Task: estimate the r2SCAN-L result for Ba2TaSnO6 (space group #123) (at 16 GPa).
Answer: calculated bandgap 0.0 eV

Q: What does HSEsol give for B7N4As3 (space group #119) (keeping the B7N4P3 lattice)?
A: The calculated bandgap is 0.4 eV.

Task: estimate the TASK result for YScGe2O7 (space group #5).
Answer: calculated bandgap 6.1 eV

Q: What does LC-ωPBE+SOC give for PbTe (space group P63/mmc) (+1.2% biaxial strain in the (11-20) plane)?
A: The calculated bandgap is 3.0 eV.
Measurements on unstrained PbTe (phase not stated) find a band gap of 0.31 eV (300 K, at L point).

Q: What does hybrid DFT (HSE06) give for Ca3Ti2O7 (space group #139) (keeping the Sr3Ti2O7 lattice)?
A: The calculated bandgap is 3.4 eV.
In the lab, unstrained Ca3Ti2O7 (Cmc21) shows a band gap of 3.94 eV (single crystal, 300 K, optical absorption).

Q: What does HSE06+D3(BJ) give for scandium oxychloride (ScOCl) (space group #59)?
A: The calculated bandgap is 6.0 eV.

Task: estimate the hybrid DFT (HSE06) result for ordered Hf0.25Ti0.75N (space group #25).
Answer: calculated bandgap 0.0 eV

Task: estimate the hybrid DFT (HSE06) result for TiTa4Mo (space group C2/m) (-0.75% uniaxial strain along [100]).
Answer: calculated bandgap 0.0 eV

Q: What does M06-SX give for Pb3CdSe2Te2 (space group #160) (keeping the Hg3CdSe2Te2 lattice)?
A: The calculated bandgap is 0.4 eV.

Q: What does hybrid DFT (HSE06) give for AgAuSn (space group R-3m)?
A: The calculated bandgap is 0.0 eV.

Q: What does hybrid DFT (HSE06) give for ordered Sn0.5Ge0.5S2 (space group #7)?
A: The calculated bandgap is 3.1 eV.

Q: What does hybrid DFT (HSE06) give for Pt5Mg (space group P4/mmm) (on the lattice of Pt5Ag)?
A: The calculated bandgap is 0.0 eV.